{"formula": "InAl2P2As", "sg": "P3m1", "xc": "revTPSS", "remark": "doubtful: it includes the strain energy of another functional's geometry", "E_f [eV per atom]": -0.38}
{"formula": "NaCl-type CaSe", "case": "at 6 GPa", "measured": "CaSe (Fm-3m) at ambient pressure: highest zone-centre phonon 168 cm⁻¹ (single crystal, infrared reflection)", "xc": "r²SCAN", "remark": "without LO-TO splitting", "highest-frequency Γ mode without LO–TO splitting [cm⁻¹]": 218}